Calculated properties

Th3P4-type La$_3$S$_4$ was studied in HSE, where its formation energy equals -2.4 eV per atom. As measured, La3S4 (I-43d) has a formation enthalpy of -401 kcal/mol, or -2.48 eV/atom (298 K).
hexagonal Mo$_5$Ge$_3$ (No. 193) was studied in HSEsol, where its spin moment of Mo equals 0.40 μB.
Within RPBE, CdCl2-type CoCl2 (R-3m) (remark: it relaxed far from the starting structure) is found to have a spin moment of Co of 2.55 μB. Experiment gives it an ordered moment of 3.1 μB (rhombohedral, for Co, neutron diffraction).
Within BLYP, spinel iron(II) chromite is found to have a volume of 11 Å³ per atom. In the lab, it shows a volume of 10.50 Å³/atom (diffraction).
Within HSE, orthorhombic barium zinc oxysulfide (BaZnOS) (No. 63) is found to have a theoretical band gap of 3.4 eV. Experiment gives it a band gap of 3.9 eV (powder, diffuse reflectance).
zinc-blende ZnSe (F-43m) (on the r2SCAN structure) was studied in QSGW, where its theoretical band gap equals 3.4 eV. Experiment gives ZnSe (F-43m) a band gap of 2.6 eV (cubic).
rock salt rubidium iodide was studied in HSEsol, where its Debye temperature equals 112 K. In the lab, RbI (Fm-3m) shows a Debye temperature of 103 K (0 K).
Within GGA-PBE, beryl (Be$_3$Al$_2$Si$_6$O$_{18}$) is found to have a formation energy of -2.8 eV per atom. Experimentally, it has a formation enthalpy of -9007 kJ/mol (beryl, 298 K).
Within BEEF-vdW, titanite-type CaSi$_2$O$_5$ (No. 15) is found to have an elastic constant C33 of 342 GPa, an elastic constant C44 of 29.4 GPa and an elastic constant C66 of 87.4 GPa.
kyawthuite (bismuth antimonate) was studied in PBEsol, harmonic, on the crystal relaxed again in that (remark: without LO-TO splitting), where its highest zone-center phonon frequency equals 734 cm⁻¹. As measured, it has a highest zone-centre phonon of 783 cm⁻¹ (powder, Raman).
Within vdW-DF3-opt2, hexagonal Bi$_3$(TeO$_6$)(BO$_3$) (No. 173) is found to have a lattice constant a of 8.844 Å and a lattice constant c of 5.797 Å. In the lab, it shows a = 8.751, c = 5.898 Å (293 K, diffraction).
Within optB88-vdW, L21 Ni$_2$HfAl is found to have a volume of 14 Å³ per atom.
cadmium(II) telluride (CdTe) was studied in RPBE, where its formation energy equals -0.5 eV per atom. When CdTe (F-43m) is measured, the formation enthalpy is -100 kJ/mol (β).
rutile CrO2 (P42/mnm) was studied in RPBE, where its formation energy equals -1.7 eV per atom. Experiment gives it a formation enthalpy of -598 kJ/mol (298 K).
Within HSE06+D3, NaI (Fm-3m) is found to have a TO phonon at Γ of 138 cm⁻¹. In experiments on it, the zone-centre TO phonon is 117 cm⁻¹ (infrared reflectivity oscillator fit).
Ba2GdNbO6 (I4/m) was studied in BLYP, where its formation energy equals -3.2 eV per atom.
Within MS2, perovskite potassium tantalum oxide (remark: without LO-TO splitting) is found to have a highest zone-center phonon frequency of 530 cm⁻¹. Experiment gives KTaO3 (Pm-3m) a highest zone-centre phonon of 543 cm⁻¹ (powder, 300 K, infrared reflectivity).
antifluorite dipotassium telluride was studied in r2SCAN-L, where its theoretical least direct gap equals 2.47 eV.
Within vdW-DF-cx, orthorhombic CsSmGeSe$_4$ (No. 19) is found to have a formation energy of -1.2 eV per atom.
Within evGW0, orthorhombic TlHgCl$_3$ (No. 62) (after r2SCAN+rVV10 structural relaxation) is found to have a theoretical band gap of 4.6 eV. Measurements on TlHgCl3 (Pnma) find a band gap of 2.74 eV (single crystal, 292 K, optical absorption edge).
orthorhombic Ag$_8$SnSe$_6$ was studied in BLYP (remark: it relaxed far from the starting structure), where its formation energy equals -0.2 eV per atom. When it is measured, the formation enthalpy is -320 kJ/mol (from the EMF of concentration cells).
elemental silver (Ag) was studied in HSE, where its isotropic shear modulus equals 26.1 GPa, its isotropic Young's modulus equals 71.2 GPa, its isotropic Poisson's ratio equals 0.363, its elastic constant C11 equals 105 GPa, its elastic constant C12 equals 77.4 GPa and its elastic constant C13 equals 77.4 GPa. In the lab, Ag (Fm-3m) shows a shear modulus of 28 GPa (approximate), a Young's modulus of 82.7 GPa (293 K, isotropic aggregate), a Poisson's ratio of 0.37 (fcc), a C11 of 124 GPa (single crystal, 300 K) and a C12 of 92 GPa (fcc).
monoclinic KLuW (KLuW$_2$O$_8$) (No. 15) was studied in revPBE+D3 (remark: the highest of several in any direction), where its LO phonon at Γ equals 916 cm⁻¹.
L21 Ru$_2$TiSi was studied in r2SCAN+rVV10, where its formation energy equals -1.0 eV per atom.
cubic gadolinium(III) oxide (Gd$_2$O$_3$) (No. 206) was studied in r2SCANh, where its theoretical band gap equals 4.9 eV. Experiment gives it a band gap of 5.6 eV.
Within OFR2, NaCl-type holmium mononitride is found to have a formation energy of -2.0 eV per atom. Experiment gives it a formation enthalpy of -356 kJ/mol (rock salt).
GdFeO3 (Pnma) was studied in r2SCAN+U (remark: in its own antiferromagnetic order), where its net magnetic moment equals 0.0 μB per atom. When it is measured, the saturation moment per atom is 0.0098 μB (orthoferrite, in a saturating field, weak ferromagnetic moment of canted antiferromagnet).
C15 HfV$_2$ (No. 227) was studied in LAK, where its elastic constant C33 equals 192 GPa, its elastic constant C44 equals 48.4 GPa and its elastic constant C66 equals 70.1 GPa. In the lab, it shows a C44 of 17 GPa (Laves C15, 200 K).
Within rVV10, triclinic NaCaB$_5$O$_6$(OH)$_6$·5H$_2$O (No. 2) is found to have a formation energy of -1.7 eV per atom.
orthorhombic CaZrO3 (Pnma) was studied in r²SCAN, where its isotropic shear modulus equals 93.6 GPa, its isotropic Young's modulus equals 236 GPa, its isotropic Poisson's ratio equals 0.259, its elastic constant C11 equals 311 GPa, its elastic constant C12 equals 91.1 GPa and its elastic constant C13 equals 118 GPa. Experimentally, CaZrO3 (Pnma) has a Young's modulus of 180 GPa (ceramic).
Within r²SCAN, triclinic K$_2$Au$_2$SnS$_4$ (No. 2) is found to have a cohesive energy of 3.41 eV per atom.
FeB-type hafnium monosilicide was studied in r2SCAN+D3, where its formation energy equals -0.9 eV per atom. Experiment gives it a formation enthalpy of -34 kcal/mol (298 K, listed as formation energy).